Calculated properties

compound, symmetry, case, expt., method, remark, result
Ta₃SbO₁₀, "P4mm, tetragonal", -, -, DFT-HSE06, -, computed direct band gap 3.114 eV
ordered NbS₀.₅Se₁.₅, "P3m1, trigonal", -, -, rev-vdW-DF2, doubtful: it includes the strain energy of another functional's geometry, formation energy per atom -0.93 eV atom⁻¹
antimony tritelluride, -, 2D sheet, -, DFT-PBE, -, lowest optical phonon frequency at Γ (imaginary shown as negative) 44.40 cm⁻¹
Cd2Ge2N3Cl3, R3, -, -, SevenNet-0 (machine-learned potential), -, average volume per atom 17.4 Å³/atom
ordered GaP₀.₅As₀.₅, "F4̄3m, cubic", -, -, revPBE+D3, -, formation energy per atom -0.40 eV atom⁻¹
w-BN, P63mc, +1.5% uniaxial strain along [0001], "unstrained BN (hexagonal, AA' stacking, P63/mmc): highest zone-centre phonon 1367 cm⁻¹ (infrared spectroscopy)", DFT (LDA), without LO-TO splitting, top zone-centre optical mode 1125 cm⁻¹
LaY5Ta2O14, C2/m, -, -, DFT-PBE, doubtful, conduction-band effective mass 1.94 m₀
Ge₃Sb₄, "P6₃/m, hexagonal", -, -, PET-OMat-S (machine-learned potential), -, C44 12.29 GPa
cubic CsPbF3, Pm-3m, -, -, PET-OMAD-S+D3(BJ) (machine-learned potential), -, "polycrystalline longitudinal elastic wave velocity vl 3.381 km/s; speed of sound (shear waves, polycrystal) 1.694 km/s; Debye temperature ΘD from the average sound velocity 202.5 K"
ZnIn2Te4, I-4, +1% biaxial strain in the (001) plane, -, DFT (LDA), -, energy difference ΔE with respect to the unstrained lattice 0.934 meV atom⁻¹; mean in-plane stress (negative in compression) 0.478 GPa
SnZrSe₄, "I4̄, tetragonal", +3% biaxial strain in the (001) plane, -, DFT-r2SCAN, -, computed direct band gap 1.476 eV
KCuAgI3, Pmm2, -, -, DFT-PBEsol, without LO-TO splitting, top zone-centre optical mode 145 cm⁻¹
Mg₂PbPBr₃, "P4/mmm, tetragonal", -, -, DFT (LDA), -, density of states N(E) averaged over approximately EF ± 0.2 eV 0.132 states/eV per atom
W2TeO9, Cmmm, "-3.6% uniaxial strain along [001], other dimensions held", -, HSE06@PBE, -, computed direct band gap 3.076 eV
MgCd3S4, P3m1, -, -, DFT-PBE, -, C33 86.67 GPa; C44 15.54 GPa
ordered W₀.₅Mo₀.₅S₂, -, "2D sheet, +3.2% uniaxial strain along a shortest lattice vector", -, r²SCAN+rVV10, without LO-TO splitting, top zone-centre optical mode 455 cm⁻¹